Calculated properties

Q: What does r2SCAN meta-GGA give for the magnesium cadmium hafnium oxide MgCd5HfO8 (Immm, No. 71)?
A: The mean bond length at the Cd site for 6-fold coordination is 2.346 Å.

Q: What does r2SCAN+rVV10 give for GaGeSbSe4 (R3m)?
A: The average volume per atom is 24.2 Å^3/atom.

Q: What does DFT-LDA give for the calcium silver zinc silicide CaAgZnSi2 (I-4m2, No. 119) (ε_biax = +1.5% in the (001) plane)?
A: The calculated bandgap energy is 0.00 eV.

Q: What does GGA-PBEsol give for TaNbPt2Pd8 intermetallic (C2/m, No. 12) ([100] axis strained by +4.5%, remaining dimensions unchanged)?
A: The wavenumber of the lowest-lying optical phonon at the Brillouin zone centre (negative if imaginary) is 45.44 cm-1.

Task: estimate the PET-OMat-S (machine-learned potential) result for MgGaBi intermetallic (F-43m, No. 216) (remark: without LO-TO splitting).
Answer: maximum zone-center phonon frequency (no LO-TO splitting) 199 cm-1

Q: What does r2SCAN+SOC give for FrCsAg2Te2 (P-3m1)?
A: The electron effective mass is 0.10 m_0.

Q: What does r2SCAN meta-GGA give for the magnesium cadmium selenide MgCd4Se5 (I-4, No. 82) (lattice parameters set to MgCd4S5 values)?
A: The calculated bandgap energy is 1.82 eV.

Task: estimate the PET-OMAD-S (machine-learned potential) result for Mo2W5 intermetallic (R-3m, No. 166) (remark: without LO-TO splitting).
Answer: maximum zone-center phonon frequency (no LO-TO splitting) 227 cm-1

Q: What does GGA-PBEsol give for PtSe (R3m) (+3% biaxial strain in the (0001) plane)?
A: The average volume per atom is 19.3 Å^3/atom.

Task: estimate the HSE06 hybrid DFT result for PtAgCuAl intermetallic (P4_2/mmc, No. 131).
Answer: wavenumber of the lowest-lying optical phonon at the Brillouin zone centre (negative if imaginary) 68.41 cm-1

Q: What does MACE-MPA-0 (machine-learned potential) give for Zn4RhCu intermetallic (I4/mmm, No. 139)?
A: The modulus of rigidity (Hill average) is 37.81 GPa, the polycrystalline Young's modulus (Hill) is 99.45 GPa and the νH is 0.315.

Task: estimate the r2SCAN meta-GGA result for TiRuCu (I4mm).
Answer: in-plane ρ0 × λ (⊥ c) 12.97 10⁻¹⁶ Ω m² and ρλ along the c-axis 7.713 10⁻¹⁶ Ω m²

Task: estimate the PET-OMat-S (machine-learned potential) result for the molybdenum tungsten nitride Mo3WN2 (Pmm2, No. 25) (-1% strain applied along the [001] axis).
Answer: wavenumber of the lowest-lying optical phonon at the Brillouin zone centre (negative if imaginary) 109.1 cm-1

Q: What does GGA-PBEsol give for Ga7P2As5 (R3m, No. 160) (remark: doubtful)?
A: The low-frequency dielectric constant is 14.8.

Task: estimate the DFT-LDA result for β-SrCN2 (R-3m, No. 166) (under 6 GPa).
Answer: calculated bandgap energy 3.16 eV

Task: estimate the PET-MAD-S 1.6 (machine-learned potential) result for the magnesium mercury sulfide Mg4HgS5 (R3m, No. 160).
Answer: B0 57 GPa

Q: What does GGA-PBEsol give for SrLaZnIn intermetallic (F-43m, No. 216)?
A: The C44 is 30.02 GPa, the Drude plasma energy ħω_p averaged over directions is 2.498 eV, the ⟨ρλ⟩ (orientational average) is 31.21 10⁻¹⁶ Ω m², the νH is 0.266, the polycrystalline P-wave velocity is 3.521 km/s and the transverse sound velocity vt of the polycrystalline aggregate is 1.989 km/s.

Q: What does MGGAC give for YHBrI (P63mc)?
A: The calculated bandgap energy is 3.99 eV.

Q: What does r2SCAN+rVV10 give for CaZn3S2Se2 (R3m, No. 160)?
A: The heat of formation is -1.11 eV per atom.

Task: estimate the HISS result for Ba2TeH2 (P-3m1, No. 164) (under 8 GPa).
Answer: calculated bandgap energy 2.26 eV

Task: estimate the HSE06 hybrid DFT result for Ti6N2O (P-31m, No. 162).
Answer: calculated bandgap energy 0.00 eV

Q: What does PET-OMAD-S (machine-learned potential) give for Ti4Al3Ag (I4/mmm)?
A: The B0 is 110 GPa.

Task: estimate the DFT-LDA result for Sn2Ge3C (Cm, No. 8).
Answer: average volume per atom 21.8 Å^3/atom

Q: What does vdW-DF2 give for WC-type MoN?
A: The average volume per atom is 10.9 Å^3/atom.
When MoN (P63mc) is measured, the volume is 10.01 Å³/atom (diffraction).